Computed values

| compound | symmetry | measured | functional | remark | volume [Å³ per atom] |
|---|---|---|---|---|---|
| La6IrCo | R-3 | - | DFT-PBEsol | - | 32 |
| MgBi2Te4 | R-3m | - | r2SCAN+D3(BJ) | - | 32 |
| Al4Pt5PdCa2 | Cmmm | - | SevenNet-0 (machine-learned potential) | - | 18 |
| SnCaS2 | P4/mmm | - | DFT (r2SCAN) | - | 24 |
| AlTi4SiN2 | P-6m2 | - | PET-MAD-S 1.6 (machine-learned potential) | - | 13 |
| L12 CrPt3 | Pm-3m | volume 14.52 Å³/atom (diffraction) | DFT (r2SCAN) | - | 15 |
| InGa4Sb5 | I-4 | - | DFT (r2SCAN) | - | 30 |
| Nb2TaMo5W | Cm | - | DFT-PBEsol | - | 16 |
| SrSiO3 | R-3m | SrSiO3 (C2/c): volume 14.92 Å³/atom (293 K, diffraction) | SevenNet-l3i5+D3(BJ) (machine-learned potential) | - | 11 |
| Ni2Sc2Si | Immm | - | PET-OMat-S (machine-learned potential) | - | 16 |
| Mg2PtGdLa5 | Amm2 | - | PET-OMat-S (machine-learned potential) | - | 32 |
| SiTe | R-3m | - | r2SCAN+rVV10 | - | 26 |
| Ni3Fe2Mn | Amm2 | - | DFT-PBEsol | - | 11 |
| ZrHfN2O | I4mm | - | DFT (r2SCAN) | - | 18 |
| Ba2Mg6Sn3 | P-62m | - | SevenNet-l3i5 (machine-learned potential) | - | 30 |
| Al7P4Sb3 | R3 | - | PET-MAD-S 1.6 (machine-learned potential) | - | 24 |
| ZrHfSr2O6 | I4/m | - | MACE-MPA-0 (machine-learned potential) | - | 14 |
| Ni2La2Ca | Cmmm | - | DFT-PBEsol | - | 25 |
| Al3Pt4Sc | R-3m | - | DFT-PBEsol | - | 15 |
| ScGeSe3 | Cmc21 | - | rVV10 | - | 25 |
| HgMoNiIr | I4/mmm | - | PET-OMat-S (machine-learned potential) | - | 15 |
| Sn2CoCu4S7 | C2 | - | DFT-PBEsol | not the ground state | 19 |
| Ga3Mg | Pm-3m | - | r2SCAN+SOC | - | 18 |
| YLa3Si4 | Amm2 | - | HISS+SOC | - | 25 |